DFT results

monoclinic ScAg5 in C2/m by r2SCAN+SOC (remark: doubtful: it includes the strain energy of another functional's geometry) → E_form -0.10 eV/atom
alpha-titanium, +1% equibiaxial strain in (11-20) by GFN1-xTB (tight binding) → strain energy per atom 3.821 meV per atom, mean in-plane normal stress in the tension-positive convention 2.342 GPa
tetragonal strontium titanate by PBEsol → cell volume per atom 11.8 Å^3/atom [measured: volume 11.84 Å³/atom (diffraction)]
rhombohedral CH6F6N3As in R-3m, pressurized to 3 GPa by B3LYP → calculated VBM–CBM gap 5.06 eV
cubic Ti3PbO in Pm-3m by SevenNet-0 (machine-learned potential) → G_Hill 47.20 GPa, E_VRH 130.6 GPa, C11 229.9 GPa, C12 164.3 GPa, C44 60.24 GPa, Poisson's ratio (Hill) 0.383
PdAu2 in C2/m, -3.6% uniaxial strain along [010] by TPSS → electronic density of states near the Fermi level (within about 0.2 eV) 0.363 states/eV per atom
orthorhombic Rb2FeSe2 in Ibam by r2SCAN+rVV10 → max. atomic spin moment ms 3.440 Bohr magnetons
orthorhombic Ni5Cu2 in Immm by PET-OMat-S (machine-learned potential) → lowest q = 0 optical phonon frequency ν_opt (minus sign if imaginary) 84.81 1/cm
cubic plutonium monotelluride in Pm-3m by PBEsol → lattice parameter a 3.715 Å, density 12.04 g/cm³, average distance from each atom to its closest neighbor 3.218 Å [measured: PuTe (NaCl type, Fm-3m): density 10.33 g/cm³ (X-ray density)]
hexagonal lutetium iodide in P63/m by rev-vdW-DF2 → cell volume per atom 41.4 Å^3/atom
tetragonal Hf2RuNiBi2 in I-42d by SevenNet-0 (machine-learned potential) → lowest q = 0 optical phonon frequency ν_opt (minus sign if imaginary) 53.70 1/cm
orthorhombic Ta11W in Cmmm, +4.5% equibiaxial strain in (001) by r²SCAN → electronic density of states near the Fermi level (within about 0.4 eV) 1.207 states/eV per atom, strain energy per atom 48.55 meV per atom, mean in-plane normal stress in the tension-positive convention 7.697 GPa
tetragonal Sr2HfNiO6 in P4/mmm, -0.75% equibiaxial strain in (110) by PBEsol → magnetic moment per atom 0.00 Bohr magnetons per atom
monoclinic calcium metavanadate in C2/m, -2.4% equibiaxial strain in (001) by r²SCAN → lattice parameter a 9.872 Å, b lattice parameter 3.555 Å, c-axis length 7.279 Å, density 3.174 g/cm³, average distance from each atom to its closest neighbor 1.775 Å, minimum first-shell distance around V 1.631 Å [measured: CaV2O6 (C2/m): a = 10.063, b = 3.674, c = 7.04 Å (powder, synchrotron X-ray diffraction, on the paper's own axes)]
trigonal antimony telluride in P-3m1 by GW (G0W0@r2SCAN) → calculated VBM–CBM gap 0.59 eV [measured: Sb2Te3 (R-3m): band gap 0.28 eV]
orthorhombic gallium tantalate in Pnc2 by HSE12 → calculated VBM–CBM gap 5.55 eV [measured: GaTaO4 (P2/c): band gap 4.61 eV (powder, diffuse reflectance)]
HfTi3O8 in Cm, +2% biaxial strain in the (100) plane by r²SCAN → lattice parameter a 10.33 Å, b lattice parameter 3.922 Å, c-axis length 7.809 Å, density 5.090 g/cm³, average distance from each atom to its closest neighbor 1.939 Å, minimum first-shell distance around Hf 2.017 Å
cubic K2CaPbI6 in Fm-3m by MGGAC → average electron effective mass 0.41 mₑ
rhombohedral IrCo4Ni2 in R3m, -3% equibiaxial strain in (0001) by PBEsol → cell volume per atom 10.7 Å^3/atom
monoclinic ordered Fe3Al2.5Ga1.5 in Pm by SevenNet-l3i5 (machine-learned potential) → E_form -0.28 eV/atom
orthorhombic Mg2AgCl5 in Cmcm by PBEsol (remark: without LO-TO splitting) → highest phonon wavenumber at q = 0 (without LO–TO splitting) 349 1/cm
tetragonal NbAu in P4/mmm, +2% equibiaxial strain in (001) by rSCAN → electronic density of states near the Fermi level (within about 0.2 eV) 0.698 states/eV per atom, ⟨vF⟩ 5.754 10⁵ m/s
orthorhombic Ta2MoO8 in Cmm2, [010], [001] shear strain component = +6.75% by r²SCAN → shear stress 3.812 GPa
RuAl2 in I4/mmm by RPA@r2SCAN → E_form -0.70 eV/atom
tetragonal Ti3Cr2C2N3 in I4mm, pressurized to 12 GPa by PET-OMat-S (machine-learned potential) → cell volume per atom 9.0 Å^3/atom
tetragonal ordered PbHf0.5Zr0.5O3 in P4/mmm by rSCAN (remark: doubtful) → average electron effective mass 0.29 mₑ
Co7Ga in I4/mmm by r²SCAN (remark: doubtful) → cell volume per atom 11.2 Å^3/atom
Ta3Nb2CrC6 in P3m1, -3% uniaxial strain along [1-100] by PET-OMat-S (machine-learned potential) → cell volume per atom 10.8 Å^3/atom
monoclinic Sn6S5 in C2/m by PBEsol → electronic density of states near the Fermi level (within about 0.4 eV) 0.307 states/eV per atom
orthorhombic RuCoNiCu2Al5 in Amm2, ε = -3.6% along [001], all other strain components zero by HSE06 → calculated VBM–CBM gap 0.00 eV
tetragonal Pd2AuMg in P42/mmc by r²SCAN → cell volume per atom 15.9 Å^3/atom
sodium chloride by SevenNet-0 (machine-learned potential) → vL (polycrystal) 4.570 km s⁻¹, speed of sound (shear waves, polycrystal) 2.563 km s⁻¹, elastic Debye temperature θD 298.6 K [measured: longitudinal speed of sound 4.55 km/s (halite, isotropic polycrystal average), transverse speed of sound 2.65 km/s (halite), Debye temperature 281 K (298 K, calorimetric, room temperature fit)]